Simulation summary

At the DFT (PBE) level, LiH (Fm-3m) shows a static ε$_r$ of 14.8. Experiment gives it a static permittivity of 12.9 (298 K, 7Li isotope).
According to DFT (PBEsol), indium orthovanadate (I4$_1$/a) (on the lattice of LuVO4) has a static ε$_r$ of 22.9.
According to DFT (PBE), orthorhombic tridymite (silicon dioxide) (C222$_1$) (+1.2% uniaxial strain along [100]) has a static ε$_r$ of 3.9. Measurements on unstrained SiO2 (phase not stated) find a static permittivity of 4 (298 K).
At the DFT (PBE) level, Ruddlesden-Popper barium orthoplumbate shows a static ε$_r$ of 34.8.
According to DFT (PBEsol), calcium diiodide (Pnnm) (+0.8% uniaxial strain along [010]) has a static ε$_r$ of 7.8.
At the DFT (PBEsol) level, KCsHCl (P4mm) (+2.4% uniaxial strain along [001], other dimensions held) shows a static ε$_r$ of 6.5.
At the DFT (PBE) level, bismuth antimonate (Cmmm) (+0.8% uniaxial strain along [001]) shows a static ε$_r$ of 24.1. Measurements on unstrained BiSbO4 (C2/c) find a static permittivity of 19.3 (powder, microwave dielectric measurement).
According to DFT (PBEsol), ordered Sn$_{0.25}$Ge$_{0.25}$Si$_{0.5}$O$_2$ (Immm) has a static ε$_r$ of 14.2.
According to DFT-LDA, tin(II) fluoride (Fm-3m) has a static ε$_r$ of 202.6.
At the DFT (PBE) level, CdZnTe2 (Pmn21) (remark: doubtful) shows a static ε$_r$ of 12.3.
According to DFT (PBE), Ga$_2$InScO$_6$ (R3) has a static ε$_r$ of 17.4.
According to DFT (PBEsol), ordered Sc$_{0.25}$Ga$_{0.25}$Al$_{0.5}$N (Pm) (+0.75% uniaxial strain along [010]) has a static ε$_r$ of 10.7.